According to r²SCAN, Fe₃Ge₃Ni₆O₁₆ (space group C2, #5) has a largest atomic moment of 3.65 μB, a magnetisation of 0.66 T and a lead of parallel spins over the best other order of -82 meV per magnetic atom. At the r²SCAN level, B₂EuO₆Zr (space group R3̄, #148) (remark: the magnetic order is undecided) shows a largest atomic moment of 6.77 μB, a magnetisation of 0.67 T and a lead of parallel spins over the best other order of 1 meV per magnetic atom. As measured, GeIrU (Pnma) has an ordered moment of 0.36 μB (for U). According to r²SCAN, GeIrU (space group P6̄2m, #189) has a largest atomic moment of 2.04 μB, a magnetisation of 0.45 T, a size of the spin polarisation at Fermi level of 76 % and a lead of parallel spins over the best other order of 15 meV per magnetic atom. At the r2SCAN+rVV10 level, B₄CrDy (space group Pbam, #55) (remark: 4f moments left out) shows a largest atomic moment of 1.62 μB, a magnetisation of 0.00 T, a size of the spin polarisation at Fermi level of 0.0 % and a lead of parallel spins over the best other order of -215 meV per magnetic atom. At the r2SCAN+U level, SrLaCoO4 (space group P4/nmm) shows a largest atomic moment of 2.73 μB and a magnetisation of 0.00 T. At the r2SCAN+rVV10 level, RbMoI6 (space group P21/m) shows a largest atomic moment of 2.10 μB, a magnetisation of 0.00 T and a lead of parallel spins over the best other order of -183 meV per magnetic atom. At the r²SCAN level, MnRhIr (space group Imm2) shows a largest atomic moment of 3.56 μB, a magnetisation of 0.00 T, a size of the spin polarisation at Fermi level of 0.0 % and a lead of parallel spins over the best other order of -187 meV per magnetic atom. At the GGA-PBE level, Mn₂PSi₂ (space group P4̄c2, #116) shows a largest atomic moment of 0.81 μB, a magnetisation of 0.19 T, a size of the spin polarisation at Fermi level of 99 % and a lead of parallel spins over the best other order of 23 meV per magnetic atom. At the r2SCAN+U level, Cr₃O₁₀V₂ (space group P4₂/mnm, #136) shows a largest atomic moment of 2.20 μB, a magnetisation of 0.64 T, a size of the spin polarisation at Fermi level of 100 % and a lead of parallel spins over the best other order of 6.7 meV per magnetic atom. At the r²SCAN level, AlMnV₂Zr₂ (space group Cmcm, #63) shows a largest atomic moment of 3.05 μB, a magnetisation of 0.00 T and a size of the spin polarisation at Fermi level of 0.0 %. According to GGA-PBE, Gd₃CHSe₂ (space group P6₃/mmc, #194) has a largest atomic moment of 6.89 μB, a magnetisation of 0.60 T and a lead of parallel spins over the best other order of -6 meV per magnetic atom. At the r²SCAN level, KLiMnTe₂ (space group I4̄m2, #119) shows a largest atomic moment of 4.32 μB, a magnetisation of 0.00 T and a lead of parallel spins over the best other order of -83 meV per magnetic atom. When YMn6Sn6 (P6/mmm) is measured, the ordered moment is 2.26 μB (single crystal, for Mn, 3 K, saturation magnetization per Mn). According to r²SCAN, Y166 (space group P6/mmm, #191) (remark: the magnetic order is undecided) has a largest atomic moment of 3.74 μB, a magnetisation of 0.95 T, a size of the spin polarisation at Fermi level of 38 % and a lead of parallel spins over the best other order of 2 meV per magnetic atom. At the r2SCAN+U level, Co₃Fe₆Ga₃O₁₆ (space group R3m, #160) shows a largest atomic moment of 3.99 μB, a magnetisation of 0.00 T and a lead of parallel spins over the best other order of -108 meV per magnetic atom. Experiment gives MnO2 (P42/mnm) an ordered moment of 2.34 μB (for Mn). At the r2SCAN+U+rVV10 level, manganese(IV) oxide (space group Pbcn, #60) shows a largest atomic moment of 2.50 μB, a magnetisation of 0.00 T and a lead of parallel spins over the best other order of -15 meV per magnetic atom. At the r2SCAN+U level, F₅MgNi (space group C2/c, #15) shows a largest atomic moment of 0.91 μB, a magnetisation of 0.00 T and a lead of parallel spins over the best other order of -24 meV per magnetic atom. At the r²SCAN level, B₄Mn₃Mo (space group Pm, #6) shows a largest atomic moment of 2.60 μB, a magnetisation of 1.17 T, a size of the spin polarisation at Fermi level of 11 % and a lead of parallel spins over the best other order of 79 meV per magnetic atom. At the r²SCAN level, neptunium hexaboride (space group Pm3̄m, #221) shows a largest atomic moment of 3.79 μB, a magnetisation of 0.00 T, a size of the spin polarisation at Fermi level of 0.0 % and a lead of parallel spins over the best other order of -252 meV per magnetic atom. According to HSE06, MgV2H6 (space group I4/mmm) has a largest atomic moment of 1.55 μB, a magnetisation of 0.00 T and a lead of parallel spins over the best other order of -211 meV per magnetic atom. Experiment gives CrPO4 (Cmcm) an ordered moment of 2.55 μB (for Cr, give or take 0.1, at 5 K, by neutron diffraction, on a powder). At the r2SCAN+rVV10 level, beta-chromium orthophosphate shows a largest atomic moment of 2.38 μB, a magnetisation of 0.00 T and a lead of parallel spins over the best other order of -14 meV per magnetic atom. At the r2SCAN+U level, NiO₁₀Sb₂Si₂ (space group P2₁/c, #14) (remark: the magnetic order is undecided) shows a largest atomic moment of 1.72 μB, a magnetisation of 0.13 T and a lead of parallel spins over the best other order of 0.0 meV per magnetic atom. At the r²SCAN level, CdLu₂Ru₃ (space group P6₃/mmc, #194) shows a largest atomic moment of 0.78 μB, a magnetisation of 0.00 T, a size of the spin polarisation at Fermi level of 0.0 % and a lead of parallel spins over the best other order of -5 meV per magnetic atom. According to r2SCAN+U+rVV10, Cl₆Co₂Cr (space group Pnnm, #58) has a largest atomic moment of 3.43 μB, a magnetisation of 0.00 T and a lead of parallel spins over the best other order of -40 meV per magnetic atom. According to PBE+U, FeO₆RuSr₂ (space group C2/m, #12) has a largest atomic moment of 3.81 μB, a magnetisation of 0.00 T and a lead of parallel spins over the best other order of -104 meV per magnetic atom.